First-principles data

Task: estimate the PET-OMAD-S (machine-learned potential) result for monoclinic Na [C2/m, monoclinic] (remark: doubtful).
Answer: cell volume per atom 36 Å3/atom
As measured, Na (Im-3m) has a volume of 37.71 Å³/atom (5 K, diffraction).

Q: What does LDA give for CaZn2P2 [P-3m1]?
A: The cell volume per atom is 18 Å3/atom.
In experiments on it, the volume is 19.31 Å³/atom (diffraction).

Q: What does GGA-PBEsol give for delafossite GaCuO2 (uniaxial strain ε = +1.2% along [0001])?
A: The cell volume per atom is 11 Å3/atom.
Measurements on unstrained GaCuO2 (R-3m) find a volume of 11.32 Å³/atom (diffraction).

Q: What does LDA give for orthorhombic SiS2 [Ibam] (-2.4% biaxial strain in the (100) plane)?
A: The strain energy is 7.016 meV per atom and the average in-plane stress (tensile positive) is -2.142 GPa.

Task: estimate the r²SCAN result for trigonal MoTaC2 [P-3m1, trigonal] (remark: without LO-TO splitting).
Answer: highest Γ-point phonon frequency 647 cm-1

Task: estimate the HSE result for CuAu-ordered AlGaAs2 [P-4m2].
Answer: calculated band-gap energy 1.9 eV

Task: estimate the GGA-PBEsol result for TiNiSb [F-43m].
Answer: calculated band-gap energy 0.0 eV

Q: What does LDA give for orthorhombic MoTi [Cmmm, orthorhombic]?
A: The cell volume per atom is 15 Å3/atom.

Q: What does GGA-PBE give for cubic Al4ZnMgO8 [F-43m, cubic]?
A: The electron effective mass is 0.36 m0.

Task: estimate the GLLB-SC result for tetragonal ZnCdSe2 [P-4m2, tetragonal] (uniaxial strain ε = -1% along [001]).
Answer: calculated minimum vertical band gap 1.754 eV
Experimentally, unstrained ZnCdSe2 (alloy, F-43m) has a band gap of 2.1 eV (experimental value quoted from Adachi's 2009 compilation).

Task: estimate the GGA-PBEsol result for trigonal ZnBeS2 [P3m1, trigonal] (+1.5% biaxial strain parallel to (0001)).
Answer: transverse acoustic velocity vT in polycrystalline form 3.576 km s⁻¹ and Debye temperature from elastic constants 460.4 K

Q: What does GGA-PBE give for cubic NaH [Fm-3m, cubic]?
A: The electron effective mass is 0.48 m0.